Computed values

Crystal; Symmetry; Functional; Result; lab value
Y2Co2In; Immm; DFT-r2SCAN; "real part of the dielectric constant at a wavelength of 633 nm -1.8; optical dielectric constant (imaginary part, 633 nm) 18"; -
Chevrel-phase LaMo6S8; -; DFT-r2SCAN; "ħω_p 1.32 eV; √⟨v_F²⟩ 1.64 ×10⁵ m/s; figure of merit ρ_0λ 48.4 ×10⁻¹⁶ Ω m²; minimum plasma frequency 1.04 eV; maximum Drude plasma frequency 1.75 eV; product of bulk resistivity and mean free path (ρ_0λ) along the optimal axis 26.8 ×10⁻¹⁶ Ω m²"; -
CaMn2Sb2; P-3m1; r²SCAN+rVV10; bulk elastic modulus 48 GPa; bulk modulus = 42 GPa (single crystal, single-crystal XRD in a diamond anvil cell below 5.4 GPa)
MgHf4In5; P4/mmm; DFT-r2SCAN; E_f -0.22 eV per atom; -
Cs4Cd2PbSn; Amm2; DFT-r2SCAN; "E above hull 0.0 meV per atom; cohesive energy of the solid 1.66 eV per atom; calculated density 4.74 g cm⁻³; formation energy E_f calculated with spin–orbit coupling (SOC) -0.300 eV per atom"; -
Gd2S3-type Y2O3; -; DFT-r2SCAN; "K/μ 2.10; v_l 6.60 km/s; shear wave velocity 3.56 km/s; Debye velocity 3.98 km/s; Debye temp. 506 K; lower limit of lattice thermal conductivity 1.4 W/(m K)"; "Y2O3 (Ia-3): transverse speed of sound = 3.67 km/s (polycrystal, 99.99% dense, ultrasonic pulse-echo); Y2O3 (cubic, Ia-3): longitudinal speed of sound = 6.66 km/s (polycrystal, 298 K, resonance), Debye temperature = 465 K (single crystal)"
ScCo6Ge4Si2; P6/mmm; DFT-r2SCAN; "modulus of rigidity 121 GPa; Young's modulus E 299 GPa; Poisson's ratio 0.24; calculated density 7.66 g cm⁻³; bulk modulus under hydrostatic loading 189 GPa; universal anisotropy 0.24"; -
La3CuGaSe7; P6_3; r²SCAN+rVV10; E_f -1.66 eV per atom; -